First-principles data

rev-vdW-DF2 run on NbI₅ (niobium(V) iodide) (P1̄, no. 2) finished: CBM effective mass = 1.41 m_e
DFT-r2SCAN run on potassium bismuth niobium oxide (KBi₂NbO₆) (R3, no. 146) (remark: doubtful: two programs disagree under PBEsol) finished: CBM effective mass = 1.13 m_e
DFT-r2SCAN run on SnPb₂SrTe₃S (Pm, no. 6), +2% uniaxial strain along [100] finished: CBM effective mass = 0.36 m_e
TM run on sodium copper vanadium sulfide (NaCu₂VS₄) (P4̄2m, no. 111), +2.4% uniaxial strain along [110], other dimensions held finished: CBM effective mass = 2.93 m_e
DFT-r2SCAN run on delafossite YCuO2 (R-3m) finished: CBM effective mass = 0.68 m_e
DFT-r2SCAN run on SrRhO6I (P312) finished: CBM effective mass = 0.93 m_e
DFT-r2SCAN run on ZrHfGe₂O₈ (Cm, no. 8) finished: CBM effective mass = 0.53 m_e
HSE06+D3 run on GeH₃Cl (monochlorogermane) (Cmc2₁, no. 36), at 2 GPa finished: CBM effective mass = 0.51 m_e
DFT-PBEsol run on PbZrO3 (P21/m), -1.2% uniaxial strain along [010] (remark: doubtful) finished: CBM effective mass = 0.55 m_e
mTASK run on Mg-Zr-Rh-In compound MgZrRhIn (F4̄3m, no. 216) finished: CBM effective mass = 0.81 m_e
DFT-r2SCAN run on C₄H₇BrClNS₂ (Cc, no. 9) (remark: doubtful) finished: CBM effective mass = 6.41 m_e
DFT-r2SCAN run on wurtzite zinc telluride finished: CBM effective mass = 0.11 m_e; vs expt.: ZnTe (F-43m): electron mass 0.13 m_e